Calculated properties

* Ba2CaWO6 (space group Fm-3m): DFT-HSE06 average volume per atom 14.8 A^3/atom; vs measured: Ba2CaWO6 (I4/m): volume = 14.76 Å³/atom (diffraction)
* Sr2Zr3N5 (space group P63/mmc): DFT-r2SCAN incompressibility 173 GPa
* Ho3Pt2 (space group P4/mbm): DFT-r2SCAN (remark: 4f moments left out) magnetic moment per atom 0.00 Bohr magnetons per atom
* MgMoTeO6 (space group P21212): r²SCAN+rVV10 modulus of elasticity in shear 37 GPa, modulus of elasticity 94 GPa
* MoFe4Sb4 (space group I4/m): DFT-r2SCAN average volume per atom 19.5 A^3/atom
* Cu4Te5Se(100) (space group Pmmn): DFT-r2SCAN WF 5.05 eV
* Ba2SrH4Cl2 (space group I4/mmm): an estimate of Ce³⁺'s light (r²SCAN+U ΔSCF and a learned potential's force constants, scaled to measurement) estimated Eem (Ce³⁺, 5d→4f) 1.70 eV
* Ti2Ta2C2Bi(0001) (space group P63/mmc): DFT-r2SCAN specific surface energy 0.24 J m-2
* BaNi2Ge2 (space group I4/mmm): r²SCAN+rVV10 magnetic moment per atom 0.00 Bohr magnetons per atom
* Ti9Cd2Tl2Al2C5 (space group R3m): r²SCAN+rVV10 crystallographic density Dx 6.60 g/cm³, ΔE vs. competing phases 29 meV atom⁻¹, cohesive energy (E_coh) 5.57 eV per atom, Fermi-level density of states 0.32 per eV per atom
* CuTaO3 (space group Pnma): DFT-r2SCAN E_form -2.22 eV per atom
* SrZn3Al2 (space group Cmmm): DFT-r2SCAN modulus of elasticity in shear 44 GPa, modulus of elasticity 107 GPa
* La3CSb(10-10) (space group P63/mmc): DFT-r2SCAN WF 2.98 eV
* BaLa2O4 (space group P1): a fit to the RPA's screening (on r²SCAN's bands) screening parameter μ 1.31 Å⁻¹
* BaMg4Te4S (space group P213): r²SCAN+rVV10 modulus of elasticity in shear 13 GPa, modulus of elasticity 34 GPa
* RhCu3Be4 (space group P4/mmm), interstitial H: DFT-r2SCAN binding energy Eb of one inserted H atom -0.88 eV, volume change on inserting one H atom 3.3 Å³, total magnetic moment of the cell with one extra H atom relative to the pristine cell 0.00 Bohr magnetons